Simulation summary

crystal	symmetry	system	functional	remark	result	measured
TiSn2PtSe8	P3m1	neutral O interstitial, 36-atom cell, from the pure elements	BEEF-vdW	doubtful: it includes the strain energy of another functional's geometry	energy of formation -0.33 eV	-
NiOZr3	Cmcm, No. 63	-	LDA	-	electronic density of states near the Fermi level (within about 0.4 eV) 0.714 states/eV per atom	-
BaO4Y2	Cmcm, No. 63	neutral yttrium vacancy defect (v_Y), 28 atoms/cell	r2SCAN	-	average outward relaxation of the first-neighbor shell around the defect 0.239 Å; maximum host-atom displacement Δr_max 0.556 Å	-
AgPdRh	P2/m, No. 10	-	r2SCAN	-	cell parameter a 4.795 Å; unit-cell edge length b 2.761 Å; c-axis lattice parameter 6.896 Å; mass per unit volume 11.54 g/cm^3; mean nearest-neighbor separation 2.684 Å; mean interatomic distance between palladium and its 12 nearest neighbouring atoms 2.767 Å	-
Hf3N7Ti4	I4mm, No. 107	carbon-on-nitrogen substitution (C_N) (site 1 of 7), C doping level: 7.14%	r2SCAN	-	electronic density of states near the Fermi level (within about 0.4 eV) 0.367 states/eV per atom	-
Ca4CoMg3S8	Fmm2, No. 42	-	PET-OMat-S (machine-learned potential)	-	maximum phonon frequency at Γ (simulation cell) 448.9 1/cm; formation energy referenced to the Pmmn phases of CaMgS2 and CaCoS2 30.58 meV atom⁻¹	-
L12 Rh3Ta	-	vanadium-on-tantalum substitution, 1/8 substitution	r2SCAN	-	electronic density of states near the Fermi level (within about 0.4 eV) 0.583 states/eV per atom	-
AgBa2IrN	P4/mmm, No. 123	phosphorus-on-nitrogen substitution (P_N), 1/6 substitution	r²SCAN+D3(BJ)-ATM+SOC	-	electronic density of states near the Fermi level (within about 0.4 eV) 0.381 states/eV per atom	-
S3Ti	P2_1/m, No. 11	copper-on-titanium substitution (Cu_Ti), 1/8 substitution	rVV10	doubtful: the moment doesn't fit the electron count, so bands are partly filled on this k-mesh	total spin magnetic moment of the cell 0.546 Bohr magnetons; largest local spin magnetic moment μ_spin 0.072 Bohr magnetons	-
InSbSe	-	Pb substituting for Sb (site 2 of 2) in a sheet, 1 in 12	r2SCAN	-	energy of substitution 0.95 eV	-
InScSr	P4/nmm, No. 129	-	r2SCAN	-	electronic density of states near the Fermi level (within about 0.2 eV) 0.383 states/eV per atom	-
CaO3Sn	Cmcm, No. 63	-	WC	-	V/N 12.4 A^3/atom	CaO3Sn (Pm-3m): volume 10.97 Å³/atom (diffraction)
AlFeMnRu	R3m, No. 160	neutral manganese vacancy defect (v_Mn), 32-atom simulation cell, with respect to the elemental phases	PBEsol	-	energy of formation 3.25 eV	-
HfN2TiZr4	C2/m, No. 12	-	optB88-vdW	-	electronic density of states near the Fermi level (within about 0.4 eV) 0.702 states/eV per atom	-
In4NP3	Pmm2	neutral N-on-P antisite (site 2 of 2), 32-atom cell	LDA	-	calculated gap between the highest occupied and lowest unoccupied levels 0.000 eV	-
Fe5Ni3	Cmmm, No. 65	neutral iron-on-nickel antisite (Fe_Ni) (next to 8 Fe and 4 Ni), in the nickel-rich limit, using a cell of 32 atoms	r2SCAN	doubtful: it relaxed to a cell whose proportions differ from the given one's by over 8%	energy of formation 0.47 eV	-
AgCu6Pt	P4/mmm, No. 123	neutral silver vacancy defect (v_Ag), 32 atoms/cell	r²SCAN+SOC	-	electronic density of states near the Fermi level (within about 0.4 eV) 0.314 states/eV per atom	-
O3VZn	Pnma, No. 62	(100) face, film thickness 10.2 Å	r²SCAN+D3(BJ)	-	surface energy γ 1.17 J/m²	-
BaSr2AlO	P4/mmm	-	PBEsol	-	electronic density of states near the Fermi level (within about 0.4 eV) 0.679 states/eV per atom; arithmetic mean of the Voigt and Reuss shear moduli 23.90 GPa; VRH Young's modulus 59.91 GPa; maximum phonon frequency at Γ (simulation cell) 216.9 1/cm; ν (Hill average) 0.254; vL (polycrystal) 4.149 km s⁻¹	-
AuBiCa	F-43m, No. 216	(110) face, film thickness 19.4 Å	HSE12s	doubtful: it includes the strain energy of another functional's geometry	surface energy γ 0.67 J/m²	-
CdGa2O6Si	P-3m1, No. 164	neutral gallium vacancy defect (v_Ga), 40 atoms/cell	N12-SX	-	calculated width of the largest electronic gap close to EF 1.796 eV; calculated gap between the highest occupied and lowest unoccupied levels 0.000 eV; total spin magnetic moment of the cell 3 Bohr magnetons; largest local spin magnetic moment μ_spin 0.791 Bohr magnetons	-
wurtzite AlN	P6_3mc, No. 186	selenium-on-nitrogen substitution (Se_N), 1/24 substitution	PBEsol	-	calculated width of the largest electronic gap close to EF 3.639 eV; calculated gap between the highest occupied and lowest unoccupied levels 0.000 eV	undoped AlN (hexagonal, P63mc): band gap 5.9 eV (293 K)
Mg3MnN3	P3	-	N12-SX	-	calculated width of the largest electronic gap close to EF 2.156 eV; calculated gap between the highest occupied and lowest unoccupied levels 2.156 eV; largest local spin magnetic moment μ_spin 1.677 Bohr magnetons	-
Ir4LiNa3Sn4Ti4	P-43m, No. 215	-	LDA	doubtful: it includes the strain energy of another functional's geometry	formation energy from the elements -0.45 eV per atom	-